DFT results

[DFT (r2SCAN)] tetragonal LaCoP (space group I41md): softest optical mode frequency at q = 0 (negative if unstable) = 80.94 1/cm
[DFT-PBEsol] tetragonal LaGe2NbO8 (space group I-4): Debye temperature from elastic constants = 457.5 K
[DFT (r2SCAN)] ScAu4Sn (space group P6/mmm), on the lattice of YAu4Sn: DOS near EF (about ±0.2 eV) = 0.421 states/eV per atom
[DFT (r2SCAN)] tetragonal LaPdIrGe2 (space group I-4m2): formation energy = -0.8 eV atom⁻¹
[RPA@r2SCAN] B19 TiPt (space group Pmma): formation energy = -1.0 eV atom⁻¹
[PET-MAD-S 1.6 (machine-learned potential)] Al2Ga2N3P (space group Cm): B0 = 158 GPa
[DFT (r2SCAN)] monoclinic NaAlSnTe2Se2 (space group C2): maximum phonon frequency at Γ (simulation cell) = 374.3 1/cm, mixing enthalpy with respect to I-4 NaAlSnSe4 and I-4 NaAlSnTe4 = -0.953 meV atom⁻¹
[AM05] tetragonal HfMn3P2 (space group I4mm): total magnetic moment per atom = 1.0 μB/atom
[r2SCAN+rVV10] rhombohedral strontium zirconate (space group R-3): mean atomic volume = 15 Å³/atom; vs experiment: SrZrO3 (Pnma): volume = 13.79 Å³/atom (diffraction)
[DFT (r2SCAN)] cubic Ra2HgSeO6 (space group Fm-3m): mean atomic volume = 15 Å³/atom
[PBEsol+DMFT] hexagonal Ti2MoS4Se2 (space group P-6m2): largest long-lived d-shell local moment in the paramagnetic state = 0.039 Bohr magnetons, largest instantaneous d-shell magnetic moment = 1.454 Bohr magnetons, m*/m_band = 1.074
[N12] monoclinic Cs2Rb3KAt6 (space group Cm): mixing enthalpy with respect to P-3m1 CsK2At3 and P-3m1 CsRb2At3 = 0.904 meV atom⁻¹